DFT results

hexagonal ZnTe (P63mc, #186) by DSH -> theoretical energy gap 2.53 eV; vs experiment: ZnTe (P63mc): band gap 2.3 eV (nanostructure, micro-photoluminescence of single nanowires at room temperature)
alpha-Si3N4 (P31c, #159), [0001], [11-20] shear strain component = +2.25% by MN15-L -> theoretical energy gap 5.35 eV; vs experiment: unstrained Si3N4 (P31c): optical gap 5.6 eV (powder, diffuse reflectance edge)
MnPt5 (Cmmm, #65), (010) plane strained biaxially by +1% by hybrid DFT (HSE06) -> theoretical energy gap 0.00 eV
AlRhF6 (R-3, #148), uniaxial strain ∥ [1-100]: +1.5% by DFT (r2SCAN) -> theoretical energy gap 2.45 eV